MACE-MPA-0 (machine-learned potential) predicts that PZT 50/50 [P4/mmm] has a volume per atom of 13.8 Å³ per atom.

GW (G0W0 from PBE) predicts that InAl2P3 [I-4m2] has a calculated electronic band gap of 2.22 eV.

PET-MAD-S 1.6 (machine-learned potential) gives WRu3O8 [P2/m] (+4.5% biaxial strain in the (001) plane) a strain energy per atom of 28.88 meV atom⁻¹ and an average of the two in-plane principal stresses (tension taken as positive) of 10.33 GPa.

GGA-PBE predicts that molybdenum [Im-3m] has a bulk modulus K of 257 GPa. As measured, it has a bulk modulus of 273 GPa (bcc, powder, 300 K, synchrotron XRD in diamond anvil cell).

GGA-PBE predicts that SiSb2O7 [P6_3/m] has a lowest zone-centre optic mode frequency (negative when imaginary) of 43.22 cm^-1, a ⟨ε_∞⟩ of 3.771 and a long-wavelength index of refraction (isotropic average) of 1.942.

GGA-PBEsol predicts that tin(IV) sulfide [I4/m] (remark: doubtful: the gap is so narrow that the bands may be inverted) has a m_e* of 0.16 m_0.

r²SCAN gives zirconium mononitride [P6_3/mmc] (-3% uniaxial strain along [1-100]) (remark: doubtful) an avg. Fermi velocity v_F of 4.741 10⁵ m/s.

PET-MAD-S 1.6 (machine-learned potential) predicts that Ta5NbC6 [P-3m1] has a volume per atom of 11.1 Å³ per atom.